Simulation summary

formula  symmetry  system  lab value  method  remark  ω_max(Γ) [cm⁻¹]
Ba2ZnWO6  I4/mmm  on the lattice of Sr2ZnWO6  unstrained Ba2ZnWO6 (Fm-3m): highest zone-centre phonon = 822 cm⁻¹ (powder, Raman)  GGA-PBEsol  without LO-TO splitting  871